Calculated properties

tetragonal FeGe3Ti4 (I4/mcm, tetragonal)
functional: r²SCAN
volume per atom: 15.2 Å³ per atom

monoclinic Pd3Pt4V (C2/m, monoclinic)
functional: r²SCAN
volume per atom: 14.8 Å³ per atom

triclinic C5H14Cl2N2O3Pt (P-1, triclinic)
functional: r²SCAN+rVV10
volume per atom: 9.9 Å³ per atom

tetragonal MnRhZr2 (P4/mmm, tetragonal)
functional: r²SCAN
volume per atom: 17.9 Å³ per atom

orthorhombic AuCuInRh (Pmmm, orthorhombic)
functional: r²SCAN
volume per atom: 15.6 Å³ per atom

tetragonal NaPSe4Zn (I-4, tetragonal)
functional: r²SCAN+rVV10
volume per atom: 27.0 Å³ per atom

triclinic (C6H6O2)(C10H2N4) (P-1, triclinic)
functional: r²SCAN+rVV10
volume per atom: 10.7 Å³ per atom
experimental value: volume 11.19 Å³/atom (100 K, diffraction)

rhombohedral C8H24F6N2Tc (R-3, rhombohedral)
functional: r²SCAN+rVV10
volume per atom: 8.5 Å³ per atom
experimental value: volume 9.01 Å³/atom (200 K, diffraction)

orthorhombic Nb2O14S3 (Pna2_1, orthorhombic)
functional: r²SCAN
volume per atom: 13.5 Å³ per atom
experimental value: volume 13.31 Å³/atom (153 K, diffraction)

monoclinic HgSiTe3 (C2/m, monoclinic)
functional: r²SCAN+rVV10
volume per atom: 33.1 Å³ per atom

rhombohedral CaGeIrZn (R3m, rhombohedral)
functional: r²SCAN
volume per atom: 20.2 Å³ per atom

triclinic Fe7O48P12Te (P1, triclinic)
functional: r²SCAN+U
volume per atom: 12.5 Å³ per atom